SbSe2 [C2/m] by r2SCAN+rVV10 => bulk modulus 29 GPa
SnZrMg2 [P4/mmm] by DFT-r2SCAN => width of the hyperbolic range of photon energy 0.00 eV, chroma C* 4, lightness L* 75, redness a* 2, yellowness b* 3, least plasma energy over polarisations 4.09 eV
TiNiTeO6 [P312] by r2SCAN+U => density 5.56 g/cm³, energy above competing phases 58 meV/atom
Mo3GdBaKO12 [Cc] by r2SCAN+U => density 4.95 g/cm³, energy above competing phases 0 meV/atom
RbTl(SO4)2 [R32] by DFT-HSE06 => computed band gap 3.93 eV
Al2Cu3Pd4 [I4/mmm] by DFT-r2SCAN => highest vibration at Γ, without the longitudinal shift 300 cm⁻¹, lowest optical vibration 74 cm⁻¹, root-mean-square frequency of the vibrations 183.3 cm⁻¹
MgCu2SiTe4 [I-42m], temperature: 300 by Boltzmann equation in PET-MAD, on a structure that the potential relaxed and DFT didn't => share of the lattice thermal conductivity that is tunnelling between modes at 300 K by the Boltzmann equation in a learned potential 0.97 %, share of the heat-carrying phonons' scattering that is by four-phonon collisions at 300 K by the Boltzmann equation in a learned potential 15.9 %, free path beyond which half of the heat is carried at 300 K by the Boltzmann equation in a learned potential 151.8 nm, lattice thermal conductivity along a at 300 K by the Boltzmann equation in a learned potential 8.14 W/(m K), lattice thermal conductivity along b at 300 K by the Boltzmann equation in a learned potential 8.14 W/(m K), lattice thermal conductivity along c at 300 K by the Boltzmann equation in a learned potential 7.37 W/(m K)
rhombohedral antimony telluride by optB86b-vdW => formation energy -0.12 eV per atom [measured: formation enthalpy = -59.05 kJ/mol, or -0.1224 eV/atom (powder, 298 K, EMF with glycerol electrolyte)]